## rhombohedral ordered Mg0.25Hg0.5Zn0.25Te (space group #160), point defect Bi(Te) (next to 3 Hg and 1 Zn), sublattice concentration 1/16
DFT-r2SCAN results
length of lattice vector a: 4.539 angstrom
c-axis length: 44.93 angstrom
mean dopant-site bond length (CN = 4): 2.772 angstrom
volume change per atom: 0.279 %

## cubic F6PdTl2 (space group #225)
DFT-HSE06 results
length of lattice vector a: 8.793 angstrom
ρ: 6.148 g/cc
mean nearest-neighbor separation: 2.174 angstrom
min. internuclear distance: 1.903 angstrom

## Cu3Sn2Bi (space group P63/mmc), In substituting for Sn, 1 in 12
DFT-r2SCAN results
length of lattice vector a: 4.222 angstrom
c-axis length: 15.19 angstrom
mean dopant-site bond length (CN = 6): 2.752 angstrom
volume change per atom: -0.144 %

## cubic MnTiVW (space group #216)
DFT-r2SCAN results
length of lattice vector a: 6.034 angstrom
ρ: 10.21 g/cc
mean nearest-neighbor separation: 2.613 angstrom
min. internuclear distance: 2.613 angstrom

## rhombohedral KO3RbSn2 (space group #166)
DFT-HSE06 results
length of lattice vector a: 6.114 angstrom
c-axis length: 14.70 angstrom
ρ: 4.293 g/cc
mean nearest-neighbor separation: 2.331 angstrom
mean nearest-neighbour (NN) distance of oxygen for a coordination number of 2: 2.048 angstrom

## tetragonal AlLa5Se8 (space group #82)
DFT-PBEsol results
length of lattice vector a: 8.958 angstrom
c-axis length: 8.921 angstrom

## beta2-F6Na2Th, point defect Cl(F) (3-fold site), sublattice concentration 1/18
DFT-HSE06 results
length of lattice vector a: 6.045 angstrom
c-axis length: 3.857 angstrom
mean dopant-site bond length (CN = 3): 2.813 angstrom
volume change per atom: 3.810 %

## RbAuI4O12 (space group C2)
DFT-PBEsol results
length of lattice vector a: 13.43 angstrom
b-axis length: 5.637 angstrom
c-axis length: 8.105 angstrom
observed: a = 13.538, b = 5.474, c = 8.394 Å (single crystal, 293 K, single-crystal X-ray diffraction, on the paper's own axes)

## orthorhombic AlPS2Se2 (space group #16), point defect Ge(P) (next to 4 Se), sublattice concentration 1/4
r2SCAN+D3(BJ) results
length of lattice vector a: 5.633 angstrom
b-axis length: 6.007 angstrom
c-axis length: 9.646 angstrom
mean dopant-site bond length (CN = 4): 2.357 angstrom
volume change per atom: 0.424 %

## tetragonal BaCa3Pd (space group #107)
DFT-r2SCAN results
length of lattice vector a: 5.805 angstrom
c-axis length: 11.83 angstrom
ρ: 3.031 g/cc
mean nearest-neighbor separation: 2.898 angstrom
min. internuclear distance: 2.795 angstrom

## Pd7BiAs2 (space group Fmmm)
DFT-r2SCAN results
length of lattice vector a: 5.673 angstrom
b-axis length: 5.988 angstrom
c-axis length: 20.03 angstrom

## hexagonal Rh3W (space group #194), point defect Ag(Rh), sublattice concentration 1/18
DFT-PBEsol results
length of lattice vector a: 5.456 angstrom
c-axis length: 4.344 angstrom
mean dopant-site bond length (CN = 12): 2.734 angstrom
volume change per atom: 0.842 %

## monoclinic InKP (space group #12), point defect Na(K), sublattice concentration 1/12
DFT-r2SCAN results
length of lattice vector a: 10.92 angstrom
b-axis length: 4.220 angstrom
c-axis length: 7.657 angstrom
mean dopant-site bond length (CN = 4): 3.183 angstrom
volume change per atom: -1.026 %

## AuBi (space group Fddd)
DFT-r2SCAN results
length of lattice vector a: 7.359 angstrom
b-axis length: 9.162 angstrom
c-axis length: 11.77 angstrom
ρ: 13.59 g/cc
mean nearest-neighbor separation: 2.933 angstrom
min. internuclear distance: 2.912 angstrom

## tetragonal BaSSe2 (space group #113), point defect Rb(Ba), sublattice concentration 1/8
DFT-r2SCAN results
length of lattice vector a: 7.224 angstrom
c-axis length: 4.365 angstrom
mean dopant-site bond length (CN = 12): 3.575 angstrom
volume change per atom: 1.141 %

## tetragonal ordered AgCl0.5Br0.5 (space group #122), point defect I(Cl), sublattice concentration 1/8
DFT-r2SCAN results
length of lattice vector a: 6.234 angstrom
c-axis length: 11.88 angstrom
mean dopant-site bond length (CN = 4): 2.806 angstrom
volume change per atom: 1.208 %

## β-GaTe, point defect In(Ga), sublattice concentration 1/16
rVV10 results
length of lattice vector a: 4.178 angstrom
c-axis length: 16.95 angstrom
mean dopant-site bond length (CN = 4): 2.801 angstrom
volume change per atom: 1.103 %

## CuRh2W, (100) slab, ~8 Å slab cut parallel to the {110} planes of the tetragonal parent structure
DFT-PBEsol results
length of lattice vector a: 3.855 angstrom
b-axis length: 7.247 angstrom
mean nearest-neighbor separation: 2.562 angstrom
out-of-plane distance between the outermost atoms: 5.795 angstrom

## tetragonal Ag2CaZn2 (space group #139), point defect In(Ag), sublattice concentration 1/10
DFT-r2SCAN results
length of lattice vector a: 4.244 angstrom
c-axis length: 11.22 angstrom
mean dopant-site bond length (CN = 8): 2.863 angstrom
volume change per atom: 1.270 %

## monoclinic ordered SnSSe0.75Te0.25 (space group #6)
r2SCAN+D3(BJ) results
length of lattice vector a: 6.536 angstrom
b-axis length: 3.784 angstrom
c-axis length: 12.31 angstrom

## tetragonal Bi2O2Te (space group #139), point defect Cl(O), sublattice concentration 1/10
DFT-r2SCAN results
length of lattice vector a: 4.094 angstrom
c-axis length: 13.00 angstrom
mean dopant-site bond length (CN = 4): 2.856 angstrom
volume change per atom: 7.050 %

## rhombohedral Pt2Sn3 (space group #167)
DFT-r2SCAN results
length of lattice vector a: 6.830 angstrom
c-axis length: 17.03 angstrom

## trigonal Sn2Ta (space group #151)
DFT-r2SCAN results
length of lattice vector a: 5.369 angstrom
c-axis length: 7.409 angstrom

## Sn2TiO4 (space group P42/mbc)
DFT-HSE06 results
length of lattice vector a: 8.540 angstrom
c-axis length: 5.914 angstrom
observed: a = 8.492, c = 5.923 Å (X-ray diffraction)